First-principles data

We ran PET-MAD-S 1.6 (machine-learned potential) on Suzuki-type Li6MgCl8 and found that its lowest zone-center optical phonon frequency (negative if imaginary) is 111.5 1/cm. We ran PBE+U on Na2MnO2 (space group #15) and found that its calculated E_CBM − E_VBM over the mesh k-points only (may exceed the true E_g, taken as 0 if below 0.1 eV) is 0.90 eV. We ran PET-MAD-S 1.6 (machine-learned potential) on B2 MgSc (space group #221) (-1% axial strain in the [110] direction) and found that its average volume per atom is 23.2 Å^3/atom. We ran DFT (PBEsol) on Ti5RhAl10 (space group P4mm) and found that its density of states N(E) averaged over approximately E_F ± 0.4 eV is 0.520 states/eV per atom. We ran DFT (PBE) on Mn2AuIn (space group #123) (biaxially strained by +1% in the (110) plane) and found that its density of states N(E) averaged over approximately E_F ± 0.4 eV is 0.591 states/eV per atom, its maximum site-projected spin moment is 3.695 μ_B, its energy relative to the unstrained structure is 1.781 meV per atom and its mean biaxial stress (tension positive) is 1.693 GPa. When a sheet of PtTe2 is calculated with PET-OMAD-S (machine-learned potential) (remark: without LO-TO splitting), the highest optical phonon frequency at Γ is 188 1/cm. Experiment gives Ge (Fd-3m) a volume of 22.63 Å³/atom (298 K, diffraction). When diamond-cubic Ge is calculated with DFT (r2SCAN), the average volume per atom is 22.9 Å^3/atom. When Sn3Si2GeS12 (space group #1) is calculated with DFT (PBE), the ρ is 3.067 g/cm³, the average nearest-neighbor distance ⟨d_NN⟩ is 2.250 Å, the a-axis lattice constant is 5.981 Å, the unit-cell parameter b is 7.142 Å, the unit-cell parameter c is 11.03 Å and the mean radius of the first coordination shell around the sulfur site is 2.282 Å. Experimentally, unstrained InAs (F-43m) has an electron mass of 0.023 m_e (bulk). We ran DFT (LDA) on InAs (space group #186) (keeping the InP lattice) (remark: doubtful: the gap is so narrow that the bands may be inverted) and found that its CBM effective mass is 0.02 m_e. When a 2D form of GeSe (uniaxially strained by +2.4% along a shortest lattice vector, transverse dimensions unchanged) is calculated with DFT (PBEsol), the average nearest-neighbor distance ⟨d_NN⟩ is 2.500 Å, the thickness excluding van der Waals radii is 2.630 Å, the shortest Ge nearest-neighbour distance is 2.500 Å and the first-shell Ge bond distance (max.) is 3.049 Å. We ran PW91 on SnSiO4 (space group Cmmm) and found that its calculated direct band gap is 2.147 eV. We ran WC on a 2D form of Bi2S3 (in-plane strain: +1%, biaxial) and found that its VBM depth below vacuum is 6.68 eV. We ran PET-OMat-S (machine-learned potential) on HfGeN2 (space group #123) (remark: without LO-TO splitting) and found that its highest optical phonon frequency at Γ is 502 1/cm. When BiRuAl2O6 (space group R3) is calculated with PET-OMat-S (machine-learned potential) (remark: without LO-TO splitting), the highest optical phonon frequency at Γ is 656 1/cm. When La2ScAlO6 (space group #123) (at 2 GPa) is calculated with DFT (r2SCAN), the a-axis lattice constant is 3.936 Å, the unit-cell parameter c is 7.736 Å, the ρ is 6.177 g/cm³, the average nearest-neighbor distance ⟨d_NN⟩ is 2.069 Å, the shortest Sc nearest-neighbour distance is 1.968 Å and the first-shell Sc bond distance (max.) is 2.061 Å. When In3P2Sb (space group #156) is calculated with PET-OMat-S (machine-learned potential), the ΔE_f is -0.14 eV per atom.